Calculated properties

Within AM05, CaPtSi₂ (P6₃/mmc) is found to have a cell volume per atom of 18 Å³ per atom.
Within r2SCAN+D3(BJ), HfPt₂S₅Se (P3m1) is found to have a cell volume per atom of 20 Å³ per atom.
MgPb3Se3Te (R3m) was studied in LDA, where its cell volume per atom equals 29 Å³ per atom.
Ca₃Ag₂Ga (Cmmm) was studied in PBEsol, where its cell volume per atom equals 24 Å³ per atom.
Within SCAN+rVV10, WV₂C₂Si (P6₃/mmc) is found to have a cell volume per atom of 11 Å³ per atom.
Within r2SCAN, TaMoCN (P-3m1) is found to have a cell volume per atom of 11 Å³ per atom.
Within OFR2, PtCoO₂ delafossite (+3% biaxial strain in the (10-10) plane) is found to have a cell volume per atom of 10 Å³ per atom.
Within PBEsol, ZnZr₃ (P6₃/mmc) is found to have a cell volume per atom of 20 Å³ per atom.
NbRh2Zn (Fmmm) was studied in MS1, where its cell volume per atom equals 14 Å³ per atom.
Mg₂SeTe (I-42d) was studied in MACE-MPA-0 (machine-learned potential), where its cell volume per atom equals 30 Å³ per atom.
Within r2SCAN+rVV10, ScMoN3 (Ama2) (+4.5% biaxial strain in the (100) plane) is found to have a cell volume per atom of 14 Å³ per atom.
Within GFN1-xTB (tight binding), wurtzite AlAs (at 2 GPa) is found to have a cell volume per atom of 21 Å³ per atom. In experiments on AlAs (F-43m) at ambient pressure, the volume is 22.67 Å³/atom (diffraction).
CaLa₂Cu (R-3m) was studied in HSE06, where its cell volume per atom equals 35 Å³ per atom.
Within LDA, wurtzite GaN (P63mc) is found to have a cell volume per atom of 11 Å³ per atom. Measurements on GaN (P63mc) find a volume of 11.52 Å³/atom (diffraction).
Within r2SCAN, HfZrO₄ (Pmn2₁) is found to have a cell volume per atom of 10 Å³ per atom.
ScMnAsO (P4/nmm) was studied in r2SCAN, where its cell volume per atom equals 15 Å³ per atom.
Within vdW-DF3-opt2, Mo2CSi (Pmn21) is found to have a cell volume per atom of 13 Å³ per atom.
Within BEEF-vdW, V2Te (P4/nmm) is found to have a cell volume per atom of 19 Å³ per atom.
Within LDA, Au₂GeSe₃ (Cc) is found to have a cell volume per atom of 23 Å³ per atom.
BaPbWO₆ (P312) was studied in r2SCAN, where its cell volume per atom equals 16 Å³ per atom.
Within vdW-DF, PtRhAl₂ (I-4m2) is found to have a cell volume per atom of 15 Å³ per atom.
Within PBEsol, AgGaSnO4 (I-4) is found to have a cell volume per atom of 16 Å³ per atom.
MgLa₃Y₂ (P4/mmm) (+1.5% uniaxial strain along [110]) was studied in MACE-MPA-0 (machine-learned potential), where its cell volume per atom equals 34 Å³ per atom.
Within PET-MAD-S 1.6 (machine-learned potential), ZnSiSb₂ (Pna2₁) is found to have a cell volume per atom of 27 Å³ per atom.